Compound	Symmetry	System	Theory	Remark	Result	measured
IrSn4	Ccce	-	r²SCAN	-	average volume per atom 23 A^3/atom	IrSn4 (I41/acd): volume = 22.66 Å³/atom (diffraction)
MoNiCuAl	P4mm, tetragonal	-	r2SCAN+rVV10	-	near-Fermi-level density of states (DOS, window half-width ≈ 0.2 eV) 0.489 states/eV per atom; average Fermi velocity 4.764 10⁵ m/s	-
HfPtS3Te	P3m1, trigonal	-	r²SCAN	-	hole effective mass (harmonic mean over directions) 1.931 m₀	-
CdPbSeTe	P4/nmm	-	PET-MAD-S 1.6 (machine-learned potential)	-	ΔE_f -0.5 eV/atom	-
NbMoWReSe8	Pmm2, orthorhombic	biaxial ε_∥ = -0.75%, (010) plane	rVV10	-	near-Fermi-level density of states (DOS, window half-width ≈ 0.4 eV) 0.477 states/eV per atom; total energy per atom referenced to zero strain 1.358 meV/atom; avg. in-plane stress (+ = tension) -1.288 GPa	-
φ-AgIn2	I4/mcm, tetragonal	-	PBEsol	-	near-Fermi-level density of states (DOS, window half-width ≈ 0.2 eV) 0.399 states/eV per atom	-
Ga3Sc5N7P	P3m1, trigonal	-	r²SCAN	-	ρ_calc 4.079 g/cc; average distance from each atom to its closest neighbor 2.063 Å; length of lattice vector a 3.442 Å; c-axis lattice parameter 22.34 Å; average distance from the Sc site to the atoms in its nearest-neighbour shell 2.095 Å	-
Li9NTe3	Pm-3m, cubic	-	WC	-	G_Hill 25.53 GPa; E_Hill 61.14 GPa; elastic modulus C11 63.14 GPa; elastic modulus C12 18.94 GPa; elastic modulus C44 28.11 GPa	-
Ta2NbWSe8	Pmm2, orthorhombic	-	r2SCAN+rVV10	-	average volume per atom 22 A^3/atom	-
Co3Ga2Al	P4/mmm, tetragonal	-	MS-B86bl	-	near-Fermi-level density of states (DOS, window half-width ≈ 0.4 eV) 0.558 states/eV per atom	-
magnesium gallium oxide	Cmce, orthorhombic	-	PBEsol	-	Debye temperature Θ_D from the average sound velocity 547.2 K	-
Ga2Al2P3Sb	Cm, monoclinic	-	PBEsol	-	ΔE_f -0.4 eV/atom	-
Sr2Mn4SnSi3	Amm2, orthorhombic	-	PBEsol	-	ρ_calc 5.491 g/cc; average distance from each atom to its closest neighbor 2.539 Å; length of lattice vector a 5.763 Å; b lattice parameter 5.729 Å; c-axis lattice parameter 10.96 Å; average distance from the Sn site to its 4 nearest neighbors 2.575 Å	-
Zr2TiS2Se4	P3m1, trigonal	+2% (0001) biaxial strain, out-of-plane dimension fixed	r2SCAN+D3(BJ)-ATM	-	total energy per atom referenced to zero strain 8.394 meV/atom; avg. in-plane stress (+ = tension) 2.788 GPa	-
3R-tantalum carbosulfide	-	biaxial ε_∥ = +2%, (0001) plane	LDA	-	near-Fermi-level density of states (DOS, window half-width ≈ 0.2 eV) 0.296 states/eV per atom	-
TiSn3O8	Immm	-	HSE06	-	length of lattice vector a 6.276 Å; b lattice parameter 6.660 Å; c-axis lattice parameter 6.675 Å; ρ_calc 6.333 g/cc; average distance from each atom to its closest neighbor 1.998 Å; minimum distance from Ti to its nearest neighbors 1.964 Å	-
MnCu2Sb	Fm-3m, cubic	-	PBEsol	-	computed band-gap energy 0.0 eV	-
In2MnZr2S6	C2/m	-	PBEsol+DMFT	-	long-time d-shell moment in the paramagnet (maximum over sites) 4.648 μ_B; max. d-shell μ_inst 4.687 μ_B	-
Li2CdTe2	P2_1/m, monoclinic	pressurized to 1 GPa	r2SCAN+rVV10	-	hole effective mass (harmonic mean over directions) 0.435 m₀	-
Mg2AgBr5	Cmcm, orthorhombic	-	PBE0-1/3	-	computed band-gap energy 5.0 eV	-
ordered Si0.5Sn0.5	P6_3mc, hexagonal	-	mBJ	-	computed band-gap energy 0.7 eV	-
dialuminum triselenide	Pna2_1, orthorhombic	+0.8% [100] uniaxial strain	GW (G0W0 from r2SCAN)	-	computed E_g (direct) 2.089 eV	unstrained Al2Se3 (defect wurtzite, P63mc): band gap = 3.1 eV (300 K)
OsReO6	-	sheet, +1.6% in-plane biaxial strain	PBEsol	doubtful	E_vac − E_F 6.1 eV	-
LiSc2BiO6	R3, rhombohedral	biaxial ε_∥ = -1.5%, (0001) plane	r2SCAN+rVV10+SOC	doubtful	hole effective mass (harmonic mean over directions) 1.877 m₀	-